Computed values

cubic AlCu (Pm-3m, No. 221) by PBEsol => volume 12.9 Å³ per atom; vs experimental value: AlCu (C2/m): volume = 14.03 Å³/atom (diffraction)
monoclinic Pt2PAsSe6 (Cm, No. 8) by TPSS (remark: doubtful: it includes the strain energy of another functional's geometry) => formation energy -0.09 eV per atom
HfZrNbN3 (P-3m1) by PET-OMat-S (machine-learned potential) => shear modulus (Hill average) 122.2 GPa, Young's modulus (Hill average) 316.4 GPa, elastic constant C11 410.1 GPa, elastic constant C12 162.3 GPa, elastic constant C13 200.4 GPa, elastic constant C33 366.1 GPa
monoclinic Ta3SbN4O4 (Cm, No. 8) by rSCAN (remark: doubtful: it includes the strain energy of another functional's geometry) => formation energy -1.71 eV per atom
rhombohedral LaRbS2 (R-3m, No. 166), (0001) biaxial strain, ε_∥ = +2%, ε_⊥ = 0 by PBE => energy relative to the unstrained cell 7.049 meV/atom, mean in-plane stress, positive in tension 1.819 GPa
tetragonal Al2CoNi (P4/mmm, No. 123), using the RuCoAl2 cell parameters by r²SCAN => density of states within about 0.2 eV of the Fermi level 0.347 states/eV per atom, mean Fermi velocity 6.296 10⁵ m/s, spin polarisation near the Fermi level 13.18 %, largest spin moment on one atom 0.850 μB
monoclinic CrPS4 (C2/m, No. 12), (001) biaxial strain, ε_∥ = -2.25%, ε_⊥ = 0 by rev-vdW-DF2 => magnetic moment 0.50 μB per atom
orthorhombic TaPb2ScO6 (Pmm2, No. 25), -1% (001) biaxial strain by HSE06 => calculated smallest direct gap 3.749 eV
hexagonal MoNbN2 (P63/mmc, No. 194), +3% (0001) biaxial strain by PBEsol => density of states within about 0.2 eV of the Fermi level 0.373 states/eV per atom
rhombohedral CaCN2 (R-3m, No. 166) by optB88-vdW (remark: without LO-TO splitting) => highest zone-center phonon 2012 cm⁻¹; vs experimental value: highest zone-centre phonon = 2031 cm⁻¹ (powder, IR absorption)
rhombohedral ZrBaO2 (R3m, No. 160), uniaxially strained by -3% along [0001] by PBE => mean Fermi velocity 1.844 10⁵ m/s, energy relative to the unstrained cell 5.206 meV/atom, uniaxial stress, positive in tension -2.451 GPa
GeIn2Te4, sheet, biaxial in-plane strain ε = +0.75% by LDA => work function 5.41 eV